First-principles data

Within HSE06+D3(BJ), NbW3S6Se2 in Imm2 (remark: doubtful) is found to have a density of electronic states g(E) within roughly 0.4 eV on either side of the Fermi level of 0.197 states/eV per atom. Within HSE06, a neutral oxygen-site vacancy (V$_{\mathrm{O}}$) (site 6 of 6) in SnTaNbO$_6$ (tin tantalum niobium oxide) in Cm (27-site supercell) is found to have a calculated largest gap near E$_F$ of 1.725 eV and a calculated energy of the lowest unoccupied state relative to the highest occupied state of 1.725 eV. CuCoMo$_2$Nb$_2$Ti$_2$ in P$\bar{4}$m2 was studied in PBEsol+SOC, where its magnetic moment equals 0.1 μB/atom. AlBaSiH in P3m1 was studied in HSE06+BSE, where its median optical transition energy equals 2.972 eV. The (010) surface plane of TaNb$_2$ intermetallic in Cmmm (6.9 Å thick film) was studied in r2SCAN, where its γ$_{surf}$ equals 2.4 J/m². A neutral platinum-on-tantalum antisite (Pt$_{\mathrm{Ta}}$) in TaRuPtPd intermetallic in Pmmm (32-site supercell) was studied in PBEsol, where its density of electronic states g(E) within roughly 0.4 eV on either side of the Fermi level equals 0.803 states/eV per atom. The neutral silver self-interstitial (Ag$_{\mathrm{i}}$) in Ba$_3$Pd$_2$Ag$_7$ intermetallic in C2/m (36-site supercell) was studied in HSE06, where its density of electronic states g(E) within roughly 0.4 eV on either side of the Fermi level equals 0.385 states/eV per atom. CdHgZn$_2$Te$_4$ (cadmium mercury zinc telluride) in Cm was studied in r²SCAN+D3(BJ)-ATM, where its formation energy from the elements equals -0.4 eV atom⁻¹. CaZrIr$_2$ intermetallic in P4/mmm was studied in HSE06, where its density of electronic states g(E) within roughly 0.4 eV on either side of the Fermi level equals 0.287 states/eV per atom. Within rev-vdW-DF2, gold at the copper position (Au$_{\mathrm{Cu}}$) in Ba$_2$IrCu intermetallic in R3m (on 1 of 7 sublattice sites) is found to have a density of electronic states g(E) within roughly 0.4 eV on either side of the Fermi level of 0.703 states/eV per atom. Within r²SCAN+D3(BJ), copper at the mercury position (Cu$_{\mathrm{Hg}}$) in HgAt$_2$ in P4$_2$/nmc (on 1 of 8 sublattice sites) is found to have an a of 4.460 Å, a c of 12.80 Å, a mean distance between the dopant and its 4 nearest neighbours of 2.671 Å and a change in average atomic volume of -3.047 %. Within HSE06, Hg substituting for Al in BaAlBO3F2 in P-62c (1 in 6) is found to have a calculated largest gap near E$_F$ of 4.936 eV, a calculated energy of the lowest unoccupied state relative to the highest occupied state of 0.000 eV, a M$_{tot}$ per cell of 1 μ_B and a largest atomic spin magnetic moment of 0.204 μ_B. Measurements on undoped BaAlBO3F2 (P-62c) find an optical gap of 7.52 eV (UV absorption edge). Within r²SCAN+D4, Ga$_2$In$_4$N$_3$As$_3$ in P3m1 is found to have a density of electronic states g(E) within roughly 0.4 eV on either side of the Fermi level of 0.117 states/eV per atom. The (110) surface plane of Mg$_3$Sc$_4$Hf intermetallic in P4/mmm (6.8 Å thick film) was studied in r2SCAN, where its γ$_{surf}$ equals 1.2 J/m². Within PBEsol, the (110) surface plane of K$_2$PdF$_4$ (potassium palladium fluoride) in C2/m (10.0 Å thick film) is found to have an electron affinity (EA) of 2.6 eV. CaLaCo$_4$Ge$_4$ (calcium lanthanum cobalt germanide) in P4/mmm was studied in HSE06, where its density of electronic states g(E) within roughly 0.4 eV on either side of the Fermi level equals 0.306 states/eV per atom. Within PBEsol+DMFT, Ba$_3$RuCu$_2$O$_9$ (barium ruthenium copper oxide) in P$\bar{3}$m1 is found to have a largest paramagnetic-state d-shell local moment at long times of 1.305 μ_B and a largest instantaneous d-shell magnetic moment of 2.028 μ_B. Nitrogen at the oxygen position (N$_{\mathrm{O}}$) (site 5 of 5) in Cs$_2$Bi$_2$O$_5$ (cesium bismuth oxide) in P1 (5% N doping) was studied in HSE06, where its largest atomic spin magnetic moment equals 0.300 μ_B. Within HSE06, the (100) surface plane of Pt$_8$Ni intermetallic in I4/mmm (4.1 Å thick film) is found to have a magnetic moment of 0.7 μB/atom. The (110) surface plane of AlN (aluminum nitride) in P4$_2$/mnm (9.4 Å thick film) was studied in PBEsol, where its electron affinity (EA) equals 3.5 eV. In experiments on AlN (wurtzite, P63mc), the electron affinity is 1.9 eV (298 K). Within N12, a neutral hafnium-on-iron antisite (Hf$_{\mathrm{Fe}}$) (16-fold site) in HfFe$_5$ intermetallic in F$\bar{4}$3m (24-site supercell, μ_Fe at the Fe-rich limit) (remark: doubtful: it includes the strain energy of another functional's geometry) is found to have an E$_f$ of -0.8 eV. The (001) surface plane of CoNiSi$_2$ (cobalt nickel silicide) in P2$_1$ (8.8 Å thick film) was studied in PBEsol, where its calculated band-gap energy equals 0.0 eV. Silicon at the gallium position (Si$_{\mathrm{Ga}}$) (site 4 of 5) in AlGa$_5$P$_2$As$_4$ in Pmm2 (on 1 of 10 sublattice sites) was studied in TPSS (remark: doubtful: it includes the strain energy of another functional's geometry), where its ΔE$_{sub}$ equals 1.4 eV. A neutral Co-on-Fe antisite in FeCoPt2 in I4/mmm (32-atom cell) was studied in r2SCAN, where its density of electronic states g(E) within roughly 0.4 eV on either side of the Fermi level equals 0.510 states/eV per atom, its near-E$_F$ spin polarization equals -44.07 %, its M$_{tot}$ per cell equals 47.07 μ_B and its largest atomic spin magnetic moment equals 3.391 μ_B.